Calculated properties

Experimentally, KI (Fm-3m) has a static permittivity of 4.94 (at 1 MHz). According to GGA-PBE, KI (potassium iodide) (Pm-3m, #221) has an ε_s of 11.3.
At the r²SCAN level, ZrTiN2 (P-6m2) (-0.75% biaxial strain in the (0001) plane) (remark: without LO-TO splitting) shows a highest-frequency Γ mode without LO–TO splitting of 666 cm^-1.
At the SevenNet-0 (machine-learned potential) level, TiFe3Ge8 (titanium iron germanide) (C222, #21) shows an atomic volume of 15.5 Å3/atom.
At the r²SCAN level, GeSi3C3Sn (P3m1) (remark: doubtful: it includes the strain energy of another functional's geometry) shows an enthalpy of formation of 0.30 eV/atom.
According to PET-OMat-S (machine-learned potential), ZrTi5N6 (C2/m) (-1% biaxial strain in the (001) plane) has an atomic volume of 9.9 Å3/atom.
According to GGA-PBEsol, InP (indium phosphide) (+1.2% shear strain between [110] and [001]) has a total energy per atom referenced to zero strain of 0.493 meV per atom and a shear stress τ of 0.526 GPa.
At the PBE+D3(BJ) level, NbReS2Se2 (P-6m2) (+3% biaxial strain in the (0001) plane, other dimensions held) shows an electronic DOS in a window of about ±0.2 eV centered on the Fermi energy of 0.710 states/eV per atom, a total energy per atom referenced to zero strain of 23.15 meV per atom and an average in-plane stress (tensile positive) of 6.274 GPa.
At the GGA-PBE level, TiPbO2Se (P4/mmm, #123) shows a lowest optical phonon frequency at Γ (imaginary shown as negative) of -393.6 cm^-1.
Experiment gives TiO2 (P42/mnm) at ambient pressure a volume of 10.38 Å³/atom (diffraction). At the Buckingham (force field) level, rutile TiO2 (at 6 GPa) shows an atomic volume of 9.9 Å3/atom.
According to GGA-PBE, ZrPtSi (F-43m) (-1.5% biaxial strain in the (001) plane, other dimensions held) has a ⟨d_NN⟩ of 2.626 Å, a minimum first-shell distance around Si of 2.626 Å and a distance from Si to its farthest first-shell neighbor of 2.626 Å.
According to r²SCAN, Rb3CrO3 (rubidium chromium oxide) (P213, #198) has a net spin moment of 0.43 μB/atom.
At the PET-OMAD-S (machine-learned potential) level, WZrGeSi3 (Amm2, #38) shows an isotropic shear modulus μ (Hill approximation) of 97.85 GPa, a Hill Young's modulus E_H of 244.1 GPa, a polycrystalline Poisson's ratio ν (Hill average) of 0.247, a v_L (polycrystal) of 6.052 km/s, a polycrystalline shear wave velocity of 3.507 km/s and a Debye temperature from elastic constants of 469.6 K.
According to SCAN, tetragonal InLiO2 (+2.4% biaxial strain in the (001) plane) has a calculated lowest direct band-gap energy E_dir of 3.017 eV.
According to PW91, SnSiGe2 (Pm) (-0.75% biaxial strain in the (100) plane) has an electronic DOS in a window of about ±0.4 eV centered on the Fermi energy of 0.060 states/eV per atom.
According to PBE+D3(BJ), CuAlF4 (copper aluminum fluoride) (Cmmm, #65) (at 1 GPa) has a distance from Cu to its farthest first-shell neighbor of 2.172 Å and a relative volume variation of -2.264 %.
According to SevenNet-l3i5 (machine-learned potential), Ge2ZnO3 (C2/m, #12) (remark: doubtful: it relaxed to a cell whose proportions differ from the given one's by over 8%) has an enthalpy of formation of -1.17 eV/atom.
At the LDA level, CdZnSn2O6 (R3) (-1.6% biaxial strain in the (0001) plane) shows an orientationally averaged effective hole mass (harmonic average) of 2.523 m0.
At the optB88-vdW level, SrSi2 (P4132) (remark: without LO-TO splitting) shows a highest-frequency Γ mode without LO–TO splitting of 399 cm^-1.
According to WC, Tl2MoO6 (P-31m) (remark: doubtful: it includes the strain energy of another functional's geometry) has an enthalpy of formation of -1.13 eV/atom.
According to GFN1-xTB (tight binding), SnW2MoS8 (tin tungsten molybdenum sulfide) (P3m1, #156) (-3% uniaxial strain along [11-20]) (remark: doubtful: it relaxed to a cell whose proportions differ from the given one's by over 8%) has a total energy per atom referenced to zero strain of 9.345 meV per atom and a stress along the uniaxial loading direction (positive for tension) of -6.057 GPa.
At the HSE06@PBE level, GeSn2N4 (P21/m, #11) (+2% uniaxial strain along [001]) shows a calculated VBM–CBM gap of 1.74 eV.
According to GGA-PBE, ZrTiO4 (zirconium titanium oxide) (Cmmm, #65) (-1.5% uniaxial strain along [001]) has a total energy per atom referenced to zero strain of 2.978 meV per atom and a stress along the uniaxial loading direction (positive for tension) of -5.230 GPa.
Experimentally, MgO (Fm-3m) at ambient pressure has a volume of 9.31 Å³/atom (296 K, diffraction). According to PET-OMat-S (machine-learned potential), MgO (magnesium oxide) (at 4.5 GPa) has an atomic volume of 9.4 Å3/atom.
In the lab, SiO2 (P3221) shows a volume of 12.55 Å³/atom (diffraction). At the non-SCC DFTB (tight binding) level, α-quartz SiO2 (P3221, #154) shows an atomic volume of 12.3 Å3/atom.
At the GGA-PBE level, AgIO3 (P63, #173) shows an orientationally averaged effective hole mass (harmonic average) of 2.231 m0.
At the LAK level, HfZrV2Si4 (hafnium zirconium vanadium silicide) (Pmm2, #25) shows an electronic DOS in a window of about ±0.2 eV centered on the Fermi energy of 0.406 states/eV per atom.
At the LDA level, GeSiS2Se2 (C2, #5) (C2 order with 50% unlike pairs) shows an energy relative to the C2 ordering with 67% unlike pairs of 2.437 meV per atom.
At the LDA level, SbTaCl8 (P2, #3) shows an orientationally averaged effective hole mass (harmonic average) of 1.273 m0.
At the LDA level, W2Mo2Se5Te3 (P3m1) (+1.2% shear strain between [11-20] and [1-100]) shows a calculated lowest direct band-gap energy E_dir of 0.961 eV.
At the PET-OMat-S (machine-learned potential) level, MgHg4Se5 (magnesium mercury selenide) (I-4m2, #119) shows an enthalpy of formation of -0.40 eV/atom.
According to r²SCAN, AlIn5P5As (P3m1, #156) has an orientationally averaged effective hole mass (harmonic average) of 0.210 m0.
According to Stillinger-Weber (force field), Cd4S2SeTe (Pm, #6) (at 2 GPa) has an atomic volume of 26.7 Å3/atom.